With PBE, we obtain for RuCoAl2 [P4/mmm] (at 3 GPa) a volume of 12.5 Å³/atom. Calculations on L12 Ag3Mg [Pm-3m] (ε_biax = +1.5% in the (001) plane) with TPSS (remark: doubtful) yield an energy relative to the unstrained cell of 2.580 meV/atom. Experimentally, unstrained SnS (Pnma) has a longitudinal speed of sound of 3715 m/s (ultrasonic pulse echo) and a transverse speed of sound of 1701 m/s (ultrasonic pulse echo). Experimentally, unstrained SnS (orthorhombic, Pnma) has a Debye temperature of 270 K (80 K). With LDA, we obtain for SnS [Fm-3m] (lattice fixed to that of PbS) a longitudinal speed of sound in a polycrystal of 4.219 km/s, a transverse speed of sound in a polycrystal of 2.508 km/s and an elastic Debye temperature of 283.4 K. Calculations on Al5AsSb4 [R3m] with PET-OMAD-S (machine-learned potential) yield a lowest optical phonon at the zone centre (negative if imaginary) of 38.54 cm⁻¹. With HSE06, we obtain for K3CsCl4 [Pm-3m] a computed smallest direct gap of 5.815 eV. Measurements on Zn2Mg (P63/mmc) find a volume of 16.23 Å³/atom (diffraction). Calculations on cubic Laves phase Zn2Mg with PBEsol yield a volume of 15.9 Å³/atom. Calculations on Y2Tl2S3O [Pm] with PBE (remark: doubtful) yield an electron effective mass of 0.67 m_e. Calculations on In5PAs4 [I-4] with PBEsol yield a lowest optical phonon at the zone centre (negative if imaginary) of 58.75 cm⁻¹.